DFT results

When Ir2 Tl5 (space group C2/c, no. 15) is calculated with hybrid DFT (HSE06), the formation energy from the elements is 0.21 eV/atom.
We ran DFT (PBEsol) on Au5 Os4 (space group I4/mmm, no. 139) and found that its lowest Γ-point phonon frequency excluding acoustic modes (imaginary reported as negative) is 47.45 cm-1.
We ran DD-PBE0 on C26H18Se2 (space group P-1, no. 2) (at 4 GPa) and found that its calculated minimum direct band gap is 3.136 eV.
We ran PBEsol+D3 on Ba2ZnAsSb (space group Cmc21) (remark: doubtful: it includes the strain energy of another functional's geometry) and found that its formation energy from the elements is -0.89 eV/atom.
We ran r2SCAN+rVV10 on C2H6Cl5TaSe (space group Cmc21) and found that its formation energy from the elements is -0.78 eV/atom.
We ran r2SCAN+D3(BJ)-ATM on Ca6In2O (space group Fm-3m) (+1% biaxial strain in the (110) plane) and found that its DOS within ~0.2 eV of EF is 1.000 states/eV per atom, its strain energy Es is 1.345 meV per atom and its mean in-plane stress σ∥ (positive = tensile) is 0.810 GPa.
When Ag1 Cu4 Pt2 Ru1 (space group R-3m, no. 166) (+0.5% biaxial strain in the (11-20) plane) is calculated with PET-OMat-S (machine-learned potential), the strain energy Es is 0.603 meV per atom and the mean in-plane stress σ∥ (positive = tensile) is 1.394 GPa.
When Sc1 Te1 (space group P6_3/mmc, no. 194) (-0.75% biaxial strain in the (10-10) plane) is calculated with SCAN+rVV10, the calculated band gap is 0.00 eV.
When BeCdHgS3 (space group Cm) is calculated with DFT (r2SCAN), the bulk modulus is 69 GPa.
We ran r2SCAN+SOC on Cu2 Er1 La1 Si2 (space group P-3m1, no. 164) and found that its calculated band gap is 0.00 eV.
We ran r2SCANh on Ca1 Cr1 O4 (space group Imma, no. 74) and found that its calculated band gap is 3.49 eV.
We ran HISS on UCoGa5 (space group P4/mmm) and found that its volume per atom is 16.8 A^3/atom. As measured, UCoGa5 (P4/mmm) has a volume of 17.21 Å³/atom (diffraction).
When TiWPt2Al4 (space group Pmm2) (-1% biaxial strain in the (001) plane) is calculated with DFT (r2SCAN), the volume per atom is 15.0 A^3/atom.
We ran DFT (PBEsol) on Y3AlO6 (space group R3) and found that its calculated minimum direct band gap is 4.648 eV.
When perovskite LaTiO3 (space group Pnma, no. 62) (+0.8% uniaxial strain along [001]) is calculated with DFT (r2SCAN), the volume per atom is 12.3 A^3/atom. In the lab, unstrained LaTiO3 (Pnma) shows a volume of 12.52 Å³/atom (diffraction).
We ran PBEsol+DMFT on Ca2NbO3 (space group C2/m) and found that its largest local d moment surviving at long times in the paramagnet is 1.459 Bohr magnetons and its highest instantaneous on-site magnetic moment of the d electrons is 2.057 Bohr magnetons.
When Au1 Cs2 K3 O2 Te1 (space group P-4m2, no. 115) is calculated with DFT (PBEsol), the volume per atom is 32.9 A^3/atom.
We ran DFT (PBEsol) on Pd2 Si2 U1 (space group I4/mmm, no. 139) (+3.6% biaxial strain in the (001) plane) (remark: doubtful: the result may have an error that comes from the set-up or the analysis) and found that its largest single-site spin moment (m_max) is 1.965 Bohr magnetons. When unstrained Pd2 Si2 U1 (I4/mmm) is measured, the ordered moment is 1.96 μB (powder, for U, 4.2 K, neutron diffraction).
When Ti2PtSe6 (space group C2/m) (at 1.5 GPa) is calculated with r2SCAN+D3(BJ), the longest Se bond length in the first coordination shell is 2.550 angstrom and the relative volume change is -3.987 %.
We ran DD-r2SCANH on C18H16Cl2N4Pd (space group P-1) (at 1.5 GPa) and found that its calculated minimum direct band gap is 5.511 eV.
When Ge1 Ru3 Si2 Ta3 (space group P-62m, no. 189) is calculated with SevenNet-0 (machine-learned potential), the formation energy from the elements is -0.61 eV/atom.
When C8H6N2S6 (space group P2_1/c, no. 14) is calculated with PET-OMat-S+D3(BJ) (machine-learned potential), the volume per atom is 13.0 A^3/atom. When C8H6N2S6 (P21/c) is measured, the volume is 13.60 Å³/atom (150 K, diffraction).
When Ir2 O8 Ru1 W1 (space group Cmm2, no. 35) (+3% uniaxial strain along [100], other dimensions held) is calculated with SCAN, the DOS within ~0.4 eV of EF is 0.466 states/eV per atom.
We ran hybrid DFT (HSE06) on Al1 Au1 O1 Se1 (space group P4/nmm, no. 129) and found that its DOS within ~0.2 eV of EF is 0.094 states/eV per atom.
When Ba2 Pd1 Rh1 Sn4 (space group Amm2, no. 38) (-1.5% biaxial strain in the (100) plane) is calculated with DFT (PBEsol), the volume per atom is 26.0 A^3/atom.
We ran DFT (r2SCAN) on C3 Ge5 (space group P-43m, no. 215) and found that its D_calc is 5.755 g cm⁻³, its average nearest-neighbor distance is 2.085 angstrom, its lattice parameter a is 4.866 angstrom and its ⟨dNN⟩ (C site, 4-fold coordination) is 2.060 angstrom.
We ran MS0 on AgZn5 (space group Cmmm) and found that its DOS within ~0.2 eV of EF is 0.277 states/eV per atom.
We ran DFT (PBEsol) on wurtz-kesterite Li2ZnSnS4 and found that its orientationally averaged effective hole mass (harmonic average) is 0.718 m0.
When Au1 Cu1 Ti1 (space group P6/mmm, no. 191) is calculated with DFT (r2SCAN), the DOS within ~0.4 eV of EF is 0.702 states/eV per atom.
When ordered GeSe0.5Te0.5 (space group Pmn2_1, no. 31) is calculated with r2SCAN+rVV10, the longest Ge bond length in the first coordination shell is 2.747 angstrom.
When Ni1 Pd1 Si1 (space group P4/nmm, no. 129) is calculated with DFT (r2SCAN), the DOS within ~0.2 eV of EF is 0.131 states/eV per atom, the modulus of rigidity (Hill average) is 79.00 GPa, the aggregate Young's modulus Y (VRH) is 209.6 GPa, the second-order elastic constant C11 is 257.1 GPa, the second-order elastic constant C12 is 172.6 GPa and the second-order elastic constant C13 is 150.5 GPa.
We ran DFT (r2SCAN) on LuFeZn4 (space group F-43m) and found that its D_calc is 8.993 g cm⁻³, its average nearest-neighbor distance is 2.653 angstrom, its lattice parameter a is 7.138 angstrom and its ⟨dNN⟩ (Fe site, 16-fold coordination) is 2.990 angstrom.